- cubic NiZn5Se8 in No. 216: PBEsol ΔH_f -0.25 eV atom⁻¹
- monoclinic Ru2YLaCSi2 in No. 8: HSE06 calculated electronic band gap 0.00 eV
- monoclinic dibarium trisilicate in No. 4, biaxially strained by +1.5% in the (001) plane, cell otherwise fixed: GW (G0W0@PBEsol) calculated E_g (direct) 6.631 eV
- NaCu2VS4 in P-42m, +2.4% uniaxial strain along [110]: r2SCAN conduction-band effective mass 2.87 m_e
- Mo3PtS7Te in Pm, -2.4% uniaxial strain along [100]: GFN1-xTB (tight binding) (remark: doubtful: it relaxed to a cell whose proportions differ from the given one's by over 8%) calculated electronic band gap 0.26 eV
- Sr2YTaO6 in P21/c: HSE06 calculated electronic band gap 5.45 eV [expt.: band gap 4.7 eV (powder, diffuse reflectance)]
- α-oxygen, +1% [010] uniaxial strain: rVV10 largest atomic spin magnetic moment 0.645 Bohr magnetons, strain energy per atom 0.031 meV atom⁻¹, σ (uniaxial, tension positive) 0.056 GPa
- La3Cu2Ga4 in C2/m: PBEsol bulk modulus B 69 GPa
- monoclinic Si2GeC3 in No. 8: GAM calculated electronic band gap 2.16 eV
- triclinic FeCuBr2I2 in No. 1: mTASK magnetic moment per atom 0.00 μB/atom
- tetragonal Ag6SrAs2 in No. 123, at 3 gigapascals: PBEsol volume 18.7 Å^3/atom
- hexagonal AlCr2N in No. 194: HSE06 (remark: doubtful) ΔH_f -0.22 eV atom⁻¹